DFT results

rhombohedral Lu2BiSbO6 (space group R3) / MACE-MPA-0 (machine-learned potential) / polycrystalline shear modulus in the Voigt-Reuss-Hill approximation: 32.67 GPa / Hill-averaged Young's modulus: 76.64 GPa / frequency of the highest optical mode at Γ in the computed cell: 644.4 cm⁻¹ / alloy formation enthalpy from the R3c parent compounds LuBiO3 and LuSbO3: 18.75 meV per atom / VRH Poisson's ratio: 0.173 / vL (polycrystal): 3.249 km s⁻¹
rhombohedral HfVSnS6 (space group R3) / vdW-DF3-opt1 / electronic density of states near the Fermi level (within about 0.2 eV): 0.338 states/eV per atom
tetragonal KRbRuS2Cl4 (space group I-4m2) / HSE06 / computed minimum direct band gap: 1.401 eV
C15 TiCo2 (space group Fd-3m), +3% biaxial strain in the (110) plane / MS-PBEl / volume: 12.3 Å^3/atom; vs experiment: unstrained TiCo2 (Fd-3m): volume = 12.55 Å³/atom (diffraction)
monoclinic BaGa2O4 (space group C2) / r2SCAN / volume: 15.8 Å^3/atom
rhombohedral CdSe (space group R3m) / r2SCAN / volume: 28.9 Å^3/atom; vs experiment: CdSe (P63mc): volume = 28.05 Å³/atom (diffraction)
tetragonal Li2AgAsS4 (space group I-42m) / r2SCAN+D4 / volume: 20.5 Å^3/atom
H3F2 (space group P1), at 4.5 GPa / r2SCAN+D3(BJ) / lowest optical-branch frequency at the BZ center (negative for an imaginary mode): 68.89 cm⁻¹
hexagonal Ni2Co3Pd (space group P-6m2), -1.5% biaxial strain parallel to (11-20) / r2SCAN / computed band gap: 0.00 eV
hexagonal PdCu6Ge (space group P-6m2) / PBEsol (remark: without LO-TO splitting) / top zone-centre optical mode: 250 cm⁻¹
fluorite-type SrBr2 / PET-OMAD-S (machine-learned potential) / polycrystalline shear modulus in the Voigt-Reuss-Hill approximation: 10.82 GPa / Hill-averaged Young's modulus: 29.01 GPa / elastic stiffness coefficient c11: 44.09 GPa / elastic stiffness coefficient c12: 31.94 GPa / elastic stiffness coefficient c13: 14.86 GPa / elastic stiffness coefficient c33: 61.24 GPa
orthorhombic Mg2CdO3 (space group Immm) / r2SCAN / εs: 18.3
trigonal Nb2Fe (space group P-3m1) / r2SCAN (remark: doubtful: a missing or small moment may come from starting with too little spin, or none) / electronic density of states near the Fermi level (within about 0.2 eV): 0.516 states/eV per atom
tetragonal La2Sc2Sn2N (space group I4/mmm) / HSE06 (remark: without LO-TO splitting) / top zone-centre optical mode: 358 cm⁻¹
orthorhombic Ag2CdGeSe2Te2 (space group Fmm2), at the lattice parameters of Ag2CdSiSe2Te2 / LDA / computed band gap: 0.00 eV
MgRhNiIn (space group F-43m) / MS-B86bl / computed band gap: 0.00 eV